## trigonal In₄Sb [#164]
GGA-PBEsol results
remark: doubtful: differences from other cells or methods may come from unequal k-meshes, smearings or other settings
volume: 26.0 Å³ per atom

## wurtzite gallium(III) arsenide
r²SCAN-L results
mean electron mass: 0.05 electron masses
measured: GaAs (phase not stated): electron mass = 0.067 m_e (isotropic)

## Y3ZrIr4 [P4/mmm]
GGA-PBEsol results
energy of formation: -0.78 eV per atom

## D03-ordered triiron aluminide
LDA (VWN) results
calculated band gap: 0.00 eV
measured: band gap = 0 eV (metallic, no gap)

## orthorhombic GaLaSe₂ [#31]
r2SCAN meta-GGA results
energy of formation: -1.58 eV per atom

## tetragonal AgHgPd₂ [#123]
HSE12s results
calculated band gap: 0.00 eV

## monoclinic AgCuO₃ [#5], 1 + 1 superlattice
evGW0@r²SCAN results
calculated band gap: 1.14 eV

## monoclinic niobium diarsenide [#12]
GGA-PBEsol results
volume: 17.7 Å³ per atom
measured: volume = 18.01 Å³/atom (295 K, diffraction)

## ferroelectric lithium metatantalate
SevenNet-l3i5 (machine-learned potential) results
volume: 10.9 Å³ per atom
measured: volume = 10.57 Å³/atom (293 K, diffraction)

## tetragonal C₄Cu₂KRb [#115], 1 + 1 superlattice
HSE06+BSE results
median energy of the optical transitions: 3.944 eV

## CrFeNi8 [P4/m], 1 + 1 superlattice
GGA-PBEsol results
remark: doubtful
energy of formation: -0.02 eV per atom

## Zr4CN2 [I-4m2]
r2SCAN meta-GGA results
calculated band gap: 0.00 eV